{"compound": "ZrTaC₂", "space_group": "R3̄m", "system": "uniaxial [0001] strain of +2%", "method": "DFT-PBEsol", "volume [Å³/atom]": 12}
{"compound": "WZr2TiSi4", "space_group": "Pm", "method": "SevenNet-0 (machine-learned potential)", "volume [Å³/atom]": 16}
{"compound": "carbon dioxide (CO₂)", "space_group": "Cc", "method": "DFT-PBE", "volume [Å³/atom]": 8, "experiment": "CO2 (Pa-3): volume = 14.82 Å³/atom (150 K, diffraction)"}
{"compound": "Ta₅W₂C₇", "space_group": "R3̄m", "system": "uniaxial [11̄00] strain of +2%", "method": "DFT-PBE", "volume [Å³/atom]": 11}
{"compound": "TiNiSi₄", "space_group": "R3̄m", "system": "uniaxial [112̄0] strain of +0.5%", "method": "MACE-MPA-0 (machine-learned potential)", "volume [Å³/atom]": 15}
{"compound": "high cristobalite (silica)", "system": "uniaxial [001] strain of -2.4%", "method": "PET-OMAD-S (machine-learned potential)", "volume [Å³/atom]": 17, "experiment": "unstrained SiO2 (Fd-3m): volume = 15.04 Å³/atom (diffraction)"}
{"compound": "M'-type yttrium tantalate", "system": "uniaxial [001] strain of -2%", "method": "PET-OMAD-S (machine-learned potential)", "volume [Å³/atom]": 12, "experiment": "unstrained YTaO4 (P2/c): volume = 12.22 Å³/atom (diffraction)"}
{"compound": "HfSiO4", "space_group": "P2", "method": "SevenNet-0+D3(BJ) (machine-learned potential)", "volume [Å³/atom]": 16, "experiment": "HfSiO4 (I41/amd): volume = 10.73 Å³/atom (diffraction)"}
{"compound": "CdZn3O4", "space_group": "P-43m", "method": "MACE-MPA-0 (machine-learned potential)", "volume [Å³/atom]": 13}
{"compound": "HfZrNbN3", "space_group": "P-3m1", "system": "+2% uniaxial strain along [11-20]", "method": "PET-OMAD-S (machine-learned potential)", "volume [Å³/atom]": 11}
{"compound": "Cu₂AlSb", "space_group": "Pmn2₁", "method": "DFT-PBE", "volume [Å³/atom]": 17}
{"compound": "AlIn3Sb2Bi2", "space_group": "Fmm2", "system": "-1% uniaxial strain along [010]", "method": "DFT-PBE", "volume [Å³/atom]": 30}
{"compound": "PtNiCu₂Al₄", "space_group": "Pmmm", "system": "+2% isotropic strain within the (001) plane", "method": "DFT-PBEsol", "volume [Å³/atom]": 13}
{"compound": "Zr₂CN", "space_group": "R3̄m", "system": "+2% isotropic strain within the (0001) plane", "method": "DFT-PBEsol", "volume [Å³/atom]": 13}
{"compound": "Hf2WTaO8", "space_group": "Cmmm", "method": "PET-OMat-S (machine-learned potential)", "volume [Å³/atom]": 13}
{"compound": "LuHgSn", "space_group": "F4̄3m", "method": "optB88-vdW", "volume [Å³/atom]": 27}
{"compound": "zinc-blende gallium nitride", "system": "uniaxial [111] strain of +2.25%", "method": "DFT-PBE", "volume [Å³/atom]": 12, "experiment": "unstrained GaN (P63mc): volume = 11.52 Å³/atom (diffraction)"}
{"compound": "AlInN2", "space_group": "R-3m", "method": "DFT (LDA)", "volume [Å³/atom]": 10}
{"compound": "3R-molybdenum diselenide", "system": "-1% isotropic strain within the (0001) plane", "method": "DFT (LDA)", "volume [Å³/atom]": 19}
{"compound": "Li7Mn4CoO12", "space_group": "C2", "system": "-1% biaxial strain in the (001) plane", "method": "DFT-PBEsol", "remark": "not the ground state", "volume [Å³/atom]": 8}
{"compound": "LaRu2P2", "space_group": "I4/mmm", "system": "-2.4% biaxial strain in the (110) plane", "method": "DFT-PBE", "volume [Å³/atom]": 17}
{"compound": "YPaO₄", "space_group": "I4₁/amd", "system": "+3% isotropic strain within the (001) plane", "method": "DFT-PBEsol", "volume [Å³/atom]": 13}
{"compound": "ThCr2Si2-type BaPd₂As₂", "method": "RPBE", "volume [Å³/atom]": 23}
{"compound": "GeSi₂O₆", "space_group": "C2", "system": "uniaxial [001] strain of -1.2%", "method": "DFT-PBEsol", "volume [Å³/atom]": 13}
{"compound": "AuAgZn6", "space_group": "R-3m", "system": "at 5 GPa", "method": "PET-OMat-S (machine-learned potential)", "volume [Å³/atom]": 15}
{"compound": "theta-TaN", "space_group": "P-6m2", "system": "+2.4% uniaxial strain along [1-100]", "method": "DFT-PBEsol", "volume [Å³/atom]": 11, "experiment": "unstrained TaN (P-6m2): volume = 10.78 Å³/atom (diffraction)"}
{"compound": "Ga8Se5S3", "space_group": "P3m1", "method": "r²SCAN+D3(BJ)", "volume [Å³/atom]": 23}
{"compound": "W4S3Se5", "space_group": "P3m1", "method": "DFT (LDA)", "volume [Å³/atom]": 19}
{"compound": "Ru₂Si", "space_group": "P6̄2m", "system": "external pressure of 5 GPa", "method": "DFT (r2SCAN)", "volume [Å³/atom]": 13}
{"compound": "Ta₂WMoP₄", "space_group": "P3m1", "method": "PET-OMat-S (machine-learned potential)", "volume [Å³/atom]": 15}
{"compound": "HgGa₅", "space_group": "P6̄m2", "method": "DFT-PBEsol", "volume [Å³/atom]": 19}
{"compound": "LaGa2", "space_group": "P6/mmm", "method": "MACE-MPA-0 (machine-learned potential)", "volume [Å³/atom]": 24, "experiment": "volume = 23.72 Å³/atom (293 K, diffraction)"}